Within r2SCAN, WMo2CrN4 in #156 is found to have a lattice constant a of 2.814 Å and a lattice parameter c of 22.30 Å.
Within r2SCAN, Hf2MoZn2 in Cmmm is found to have a lattice constant a of 3.658 Å, a length of lattice vector b of 14.36 Å, a lattice parameter c of 3.368 Å, a density of 10.95 g/cm³, a mean distance to the closest neighbouring atom of 2.640 Å and a shortest interatomic contact of 2.379 Å.
A freestanding sheet of ordered MoS1.5Te0.5 was studied in r2SCAN, where its lattice constant a equals 3.274 Å, its length of lattice vector b equals 5.637 Å and its vertical height h between the lowest and highest atoms equals 3.478 Å.
Within PBEsol, CoPdNi2 in #119 is found to have a lattice constant a of 3.575 Å, a lattice parameter c of 7.227 Å, a density of 10.17 g/cm³, a mean distance to the closest neighbouring atom of 2.528 Å and a shortest interatomic contact of 2.528 Å.
CrZnSF5 in #1 was studied in r2SCAN, where its lattice constant a equals 6.144 Å, its length of lattice vector b equals 6.890 Å and its lattice parameter c equals 7.147 Å.
Within r2SCAN, ordered W0.5Mo0.5Pt in #6 is found to have a lattice constant a of 5.600 Å, a length of lattice vector b of 4.482 Å and a lattice parameter c of 5.600 Å.
Within HSE06, CaZrO3 in R-3 is found to have a lattice constant a of 5.567 Å, a lattice parameter c of 15.24 Å, a density of 4.367 g/cm³, a mean distance to the closest neighbouring atom of 2.099 Å and a shortest interatomic contact of 2.044 Å. Experimentally, CaZrO3 (perovskite type, Pnma) has a density of 4.621 g/cm³ (X-ray cell volume).
L12 Fe3Ga was studied in PBEsol, where its lattice constant a equals 3.599 Å. Experiment gives it a = 3.679 Å (diffraction).